With GGA-PBEsol, we obtain for Lu5Ir2 [C2/c] a volume of 23.5 Å³/atom. As measured, it has a volume of 23.72 Å³/atom (diffraction).
Calculations on an As-for-Se substitution in CuIn2S2Se2 [C2] (1 in 10) with GGA-PBEsol yield a substitution energy of 0.97 eV.